formula & symmetry & system & measured & theory & remark & result \\
\hline
zinc blende BeO & - & (001)-plane biaxial strain: +1.5% & unstrained BeO (P63mc): thermal conductivity = 2.1 W/(cm K), or 210 W/(m K) (ceramic, 98% BeO); unstrained BeO (bromellite, P63mc): thermal conductivity = 370 W/(m K) (in the basal plane); unstrained BeO (wurtzite, P63mc): thermal conductivity = 250 W/(m K) (ceramic) & r2SCAN & - & lowest optical phonon frequency at Γ (imaginary shown as negative) 681.2 cm-1; average lattice thermal conductivity at 300 K 376.4 W m⁻¹ K⁻¹; κ_lat ⊥ c at 300 K 377.9 W m⁻¹ K⁻¹; κ_L,c(300 K) 373.2 W m⁻¹ K⁻¹; directionally averaged lattice thermal conductivity at 300 K without isotope scattering 386.4 W m⁻¹ K⁻¹ \\
Ir2SrO6 & P-31m, No. 162 & [11-20]–[1-100] shear strain: +3.6% & - & r2SCAN & - & N(E) within ~0.2 eV of E_F 0.509 states/eV per atom; DOS spin polarization near E_F 51.40 %; max. atomic spin moment m_s 0.488 μ_B \\
MgNiCoMn & F-43m, No. 216 & - & - & LDA+SOC & - & net magnetization 1.02 μB/atom \\
AlIn4P5 & I-4, No. 82 & - & - & PBEsol & - & K_0 71 GPa \\
CdCaOSe & P63mc, No. 186 & - & - & r²SCAN+D4 & - & static dielectric constant κ 11.4 \\
PdCoZr4 & P4/mmm, No. 123 & - & - & PBEsol & - & atomic volume 18.5 Å^3/atom \\
BaMgAu & P4/nmm & - & - & HSE06 & doubtful: it includes the strain energy of another functional's geometry & heat of formation -0.52 eV per atom \\
SnLiNaF6 & P312, No. 149 & using the NaLiTiF6 cell parameters & - & r2SCAN & without LO-TO splitting & highest phonon wavenumber at q = 0 (without LO–TO splitting) 593 cm-1 \\
Be2Pb3S5 & R-3m, No. 166 & - & - & PBEsol & - & heat of formation -0.42 eV per atom \\
RuLaBa2O6 & R-3, No. 148 & - & RuLaBa2O6 (P-1): ordered moment = 1.96 μB (powder, for Ru, neutron diffraction) & LDA (VWN) & not the ground state & max. atomic spin moment m_s 1.664 μ_B \\
Cs2SI4 & I4/mmm & - & - & HISS & without LO-TO splitting & highest phonon wavenumber at q = 0 (without LO–TO splitting) 162 cm-1 \\
CdMg3Te4 & P-43m, No. 215 & - & - & r2SCAN & without LO-TO splitting & highest phonon wavenumber at q = 0 (without LO–TO splitting) 270 cm-1 \\